Simulation summary

* BiAgCs₂Br₆ double perovskite: DFT-PBEsol (remark: without LO-TO splitting) highest phonon wavenumber at q = 0 (without LO–TO splitting) 175 cm⁻¹ [lab value: highest zone-centre phonon = 175 cm⁻¹ (single crystal, Raman spectroscopy at 532 nm)]
* defect chalcopyrite Ga₂CdSe₄: DFT-PBEsol single-crystal elastic constant C33 53.94 GPa, single-crystal elastic constant C44 30.20 GPa, ν_VRH 0.265, polycrystalline longitudinal elastic wave velocity vl 3.452 km s⁻¹, speed of sound (shear waves, polycrystal) 1.952 km s⁻¹, ΘD (elastic) 220.3 K